First-principles data

Crystal  Space group  lab value  Method  Bulk modulus K [GPa]
ZnAlPSe  Pmn2₁, no. 31  -  r2SCAN+rVV10  78
Pr₄InGe₃  Pmm2, no. 25  -  r2SCAN  68
Ni₆ZnSn  Fm3̄m, no. 225  -  r2SCAN  187
HfVBr6  R3  -  r2SCAN+U  10
TlPb  R3̄m, no. 166  -  r2SCAN  38
InP  -  bulk modulus 71 GPa (from measured elastic constants)  r2SCAN  68
Ti4Pd15Au  P4/mmm  -  r2SCAN  189
Li₂PtGa  F4̄3m, no. 216  -  r2SCAN  92
Ti₂CuSi₄  Cmcm, no. 63  -  r2SCAN  140
Sc₂RuZn₃  P6₃/mmc, no. 194  -  r2SCAN  116
C40 NbSi2  P6222  bulk modulus 191.5 GPa (single crystal, resonant ultrasound spectroscopy)  r2SCAN  184
Ca₃Mg₂Ni₁₃  R3̄m, no. 166  -  r2SCAN+rVV10  125
Sc₃CoSi₃  C2/m, no. 12  -  r2SCAN  117
LiAsF6  R-3  -  r2SCAN+rVV10  29
BaCu₂GeSe₄  P3₁21, no. 152  -  r2SCAN+rVV10  54
K₂BaCdP₂  Pmc2₁, no. 26  -  r2SCAN+rVV10  33